We ran PBEsol on AuGaBi₂ [P4/mmm] and found that its density is 11.99 g/cm³, its mean distance to the nearest neighbour is 3.139 Å, its lattice constant a is 4.983 Å, its lattice constant c is 3.818 Å and its mean distance from the Au site to its 12 nearest neighbours is 3.267 Å.

We ran PBE on a two-dimensional (2D) nanosheet of InSe (remark: without LO-TO splitting) and found that its top optical phonon is 217 cm-1.

When HfN [P6₃/mmc] is calculated with RPBE (remark: doubtful), the mean Fermi velocity is 5.019 10⁵ m/s.

We ran PBEsol on RuCoNiGe₆ [P3m1] and found that its density of states within about 0.2 eV of the Fermi level is 0.452 states/eV per atom.

We ran GLLB-SC on Ca₂NF [P3̄m1] and found that its mean electron mass is 0.46 m_e.

We ran SevenNet-l3i5 (machine-learned potential) on thortveitite-type Y₂Si₂O₇ (biaxial ε∥ = -1%, (100) plane) and found that its volume is 13 Å³/atom. In the lab, unstrained Y2Si2O7 (C2/m) shows a volume of 12.91 Å³/atom (100 K, diffraction).

We ran PBE on a two-dimensional (2D) nanosheet of MnI₂ (uniaxial strain εxx = +2%, x ∥ shortest lattice vector) and found that its largest spin moment on one atom is 4.211 μB.

We ran HSE06@PBE on NaAgTa₂O₆ [R3] (external pressure of 2 GPa) and found that its computed smallest direct gap is 3.993 eV.

We ran r2SCAN on GeSn [Fm3̄m] and found that its density is 6.733 g/cm³, its mean distance to the nearest neighbour is 2.868 Å, its lattice constant a is 5.736 Å and its mean distance from the Sn site to its 6 nearest neighbours is 2.868 Å.

We ran PBE0 on In₄TeSe₂S [P3m1] and found that its computed band gap is 1.5 eV.

We ran LDA on HfNbGe₂O₈ [I4̄] (remark: doubtful) and found that its density of states within about 0.4 eV of the Fermi level is 0.229 states/eV per atom.

When HfSn₃O₈ [C2/m] is calculated with GLLB-SC, the hole mass (harmonic mean over directions) is 1.753 m_e.